DFT results

| compound | space group | system | lab value | method | result |
|---|---|---|---|---|---|
| AlO$_{3}$Rh | R3m | temperature: 300, grain: 20 | - | Boltzmann equation in r²SCAN | average κ$_{L}$ at 300 K (BTE, r2SCAN) 91.84 W m⁻¹ K⁻¹; κ$_{L}$ (r2SCAN, T = 300 K, grain size 20 nm) 18.0 W m⁻¹ K⁻¹ |
| LuOs3B2 | P6/mmm | - | - | r2SCAN meta-GGA | total magnetic moment per atom 0.00 μB per atom |
| LiYSbAs | P4/nmm | - | - | DFT (PBEsol) | intrinsic resistivity at 300 K 18.2 μΩ-cm |
| InSn$_{2}$Sr | I4/mcm | - | - | r²SCAN+rVV10 | total magnetic moment per atom 0.00 μB per atom |
| GaInS$_{2}$ | Cm | - | - | r²SCAN+rVV10 | minimum optical phonon frequency at q = 0 35 cm^-1; top of the phonon spectrum at Γ with the LO–TO correction applied 339 cm^-1 |
| CaH$_{2}$MgPb$_{4}$ | P4mm | - | - | r2SCAN meta-GGA | formation enthalpy -0.21 eV/atom |
| InGa2Se3 | C2/m | - | - | r²SCAN+rVV10 with independent particles and HSE06's gap, where absorption reaches 1 per μm | optical absorption edge taken at α = 1 μm⁻¹ 1.61 eV |
| Chevrel phase InMo$_{6}$Se$_{8}$ | R-3 | - | - | r²SCAN, from the optical spectrum | plasma frequency ω$_{p}$ of the free electrons 1.43 eV |
| CdO$_{4}$Sr$_{2}$Zn | P2$_{1}$/m | - | - | r2SCAN meta-GGA | electron effective mass m* 0.36 m_0 |
| cubic potassium tantalate | - | - | density = 7.022 g/cm³ (cubic perovskite, calculated from crystal structure) | r2SCAN meta-GGA | ρ$_{calc}$ 7.00 g cm⁻³ |
| gamma′-vanadium pentoxide | Pnma | - | V2O5 (Pmmn): density = 3.357 g/cm³; V2O5 (orthorhombic, Pmmn): cohesive energy = 3802 kJ/mol (atomization energy at 0 K) | r2SCAN meta-GGA | ρ$_{calc}$ 3.32 g cm⁻³; energy relative to competing phases 16 meV per atom; crystal binding energy relative to isolated atoms 5.82 eV/atom |
| AgCd | Pm-3m | - | volume = 18.46 Å³/atom (diffraction) | r2SCAN meta-GGA | atomic volume 18.7 A^3/atom |
| Ba2GaSbO6 | Fm-3m | - | - | r2SCAN meta-GGA | m*$_{DOS}$,e 0.18 m_0; electron effective mass in the lightest direction 0.19 m_0; largest principal value of the conduction-band effective mass tensor 0.19 m_0; energy separation to the next conduction band at the CBM 4.63 eV; DOS effective mass m$_{d}$* for holes 6.41 m_0; m$_{h}$* along the lightest direction 1.90 m_0 |
| In$_{2}$PtRuSn$_{2}$ | R-3m | - | - | DFT (PBEsol) | Allen–Dynes logarithmic average frequency 10.4 meV; λ$_{L}$ (clean limit) 44 nm; clean-limit coherence length 253 nm; relative width of the superconducting gap distribution on the Fermi surface 59 %; product λ⟨ω²⟩ of EPC constant and mean square phonon frequency 109 meV² |
| hexagonal Laves phase Be$_{2}$Re | - | - | - | r2SCAN meta-GGA | highest Γ-point phonon frequency without LO–TO splitting 753 cm^-1; lowest optic-mode frequency ω$_{opt}$,min 134 cm^-1; rms vibrational wavenumber 464 cm^-1 |
| HgNbO3 | I4122 | - | - | r2SCAN meta-GGA | formation enthalpy -2.15 eV/atom |
| PdRuSc$_{2}$ | Fm-3m | - | - | phonons alone in PBEsol, at 300 K | electron mean free path λ (300 K) 33.8 nm |
| F$_{2}$H$_{4}$KNa$_{5}$ | P-3m1 | - | - | HSE06 hybrid DFT | calculated electronic band gap 4.77 eV |
| AlNaTe$_{2}$ | I-42d | - | - | r2SCAN meta-GGA | ρ$_{calc}$ 3.74 g cm⁻³; crystal binding energy relative to isolated atoms 3.14 eV/atom |
| AsIn$_{3}$Se$_{3}$ | Pmm2 | - | - | r²SCAN+rVV10 | atomic volume 29.2 A^3/atom |
| BrIn$_{3}$P$_{2}$S | Pmn2$_{1}$ | - | - | r²SCAN+rVV10 | formation enthalpy -0.55 eV/atom |
| ScMgRh4Pb2 | R-3m | - | - | r2SCAN meta-GGA | atomic volume 16.8 A^3/atom |
| PoTe | P-3m1 | - | - | r2SCAN meta-GGA | formation enthalpy 0.05 eV/atom |
| K$_{2}$LiNbO$_{4}$ | P2$_{1}$ | - | - | the Bethe-Salpeter equation (on r²SCAN's bands) | BSE-calculated electron–hole binding energy of the lowest-lying spin-singlet exciton 2.056 eV; splitting between the lowest singlet and the lowest bright exciton 279 meV; E(first non-dark singlet) − E(S$_{1}$) 88 meV; total oscillator strength density of the lowest-lying bright exciton 0.12 per nm³; oscillator strength of the first bright exciton along its strongest polarization direction 0.3 per nm³; singlet–triplet energy gap ΔE$_{ST}$ 350.5 meV |